According to DFT (PBEsol), PbSnNa2I6 (No. 123) (P = 6 GPa) (remark: without LO-TO splitting) has a highest Γ-point phonon frequency of 177 cm⁻¹.
At the PET-OMat-S (machine-learned potential) level, ordered PbS0.5Se0.25Te0.25 (No. 65) (remark: without LO-TO splitting) shows a highest Γ-point phonon frequency of 184 cm⁻¹.
According to DFT (LDA), AlN (remark: without LO-TO splitting) has a highest Γ-point phonon frequency of 730 cm⁻¹. In the lab, AlN (F-43m) shows a highest zone-centre phonon of 646 cm⁻¹ (film, infrared spectroscopic ellipsometry).
According to SevenNet-l3i5 (machine-learned potential), IrRu (No. 187) (remark: without LO-TO splitting) has a highest Γ-point phonon frequency of 196 cm⁻¹.